Simulation summary

Compound; Symmetry; Functional; Remark; Result; experimental value
CuFeAu2O6; C2/c, no. 15; r2SCAN meta-GGA; -; "critical temperature for antiferromagnetic order 142 K; mean-field ordering temperature 275 K; T_CW -267 K; magnon bandwidth W 49 meV; spin-wave velocity along the fastest direction 15 km s⁻¹; minimum spin-wave velocity 9.6 km s⁻¹"; -
BaCr2As2; I4/mmm, no. 139; r2SCAN meta-GGA; With all its spins parallel, the crystal lies 134 meV per spin above this order in r2SCAN, which is far more than in the model. So its spins don't follow the model, and none of these values can be relied on; "critical temperature for antiferromagnetic order 591 K; mean-field ordering temperature 921 K; T_CW 546 K; magnon bandwidth W 364 meV; spin-wave velocity along the fastest direction 28 km s⁻¹; minimum spin-wave velocity 22 km s⁻¹"; Néel temperature 580 K (by neutron diffraction, on a powder)
LuCr4Al8; I4/mmm; r2SCAN meta-GGA; -; "critical temperature for antiferromagnetic order 1660 K; spin-wave velocity along the fastest direction 130 km s⁻¹; minimum spin-wave velocity 110 km s⁻¹"; -
BaMnAsF; P4/nmm, no. 129; r2SCAN meta-GGA; -; "critical temperature for antiferromagnetic order 245 K; spin-wave velocity along the fastest direction 31 km s⁻¹"; -
Sc2MnSi2; C2/m, no. 12; r2SCAN meta-GGA; -; "critical temperature for antiferromagnetic order 687 K; mean-field ordering temperature 948 K; minimum spin-wave velocity 37 km s⁻¹"; -
Zr2Co; I4/mcm, no. 140; r2SCAN meta-GGA; -; "critical temperature for antiferromagnetic order 159 K; mean-field ordering temperature 223 K; T_CW -24 K"; -
trirutile Cr2TeO6; -; r2SCAN meta-GGA; -; "critical temperature for antiferromagnetic order 77 K; mean-field ordering temperature 123 K; T_CW -153 K; magnon bandwidth W 23 meV; spin-wave velocity along the fastest direction 8.6 km s⁻¹; minimum spin-wave velocity 5.5 km s⁻¹"; Néel temperature 93 K (roughly)
Zr2MnIr; P4/mmm, no. 123; r2SCAN meta-GGA; With all its spins parallel, the crystal lies 4.1 meV per spin above this order in r2SCAN, which is far less than in the model. So its spins don't follow the model, and none of these values can be relied on; "critical temperature for antiferromagnetic order 1130 K; mean-field ordering temperature 1500 K; T_CW 1250 K; magnon bandwidth W 556 meV; spin-wave velocity along the fastest direction 52 km s⁻¹; minimum spin-wave velocity 39 km s⁻¹"; -
FeCH3PO3·H2O; P2_1, no. 4; r2SCAN+rVV10; -; critical temperature for antiferromagnetic order 8.2 K; -
V2Co2Zn; P4/mbm, no. 127; r2SCAN meta-GGA; The state that began with all its spins parallel has lost its moments, and lies 11 meV per spin above this order in r2SCAN, which is far less than parallel spins do in the model. So its spins don't follow the model, and none of these values can be relied on; "critical temperature for antiferromagnetic order 184 K; mean-field ordering temperature 232 K; T_CW -64 K; spin-wave velocity along the fastest direction 73 km s⁻¹"; -
Ca3Mn2O7; Cmc2_1, no. 36; r2SCAN meta-GGA; -; "critical temperature for antiferromagnetic order 67 K; mean-field ordering temperature 123 K; T_CW -172 K"; Néel temperature 120 K
Fe2TiO4; P2_1, no. 4; r2SCAN meta-GGA; -; "critical temperature for antiferromagnetic order 62 K; mean-field ordering temperature 250 K; T_CW -300 K"; Fe2TiO4 (ulvöspinel, Fd-3m): Néel temperature 120 K (approximate)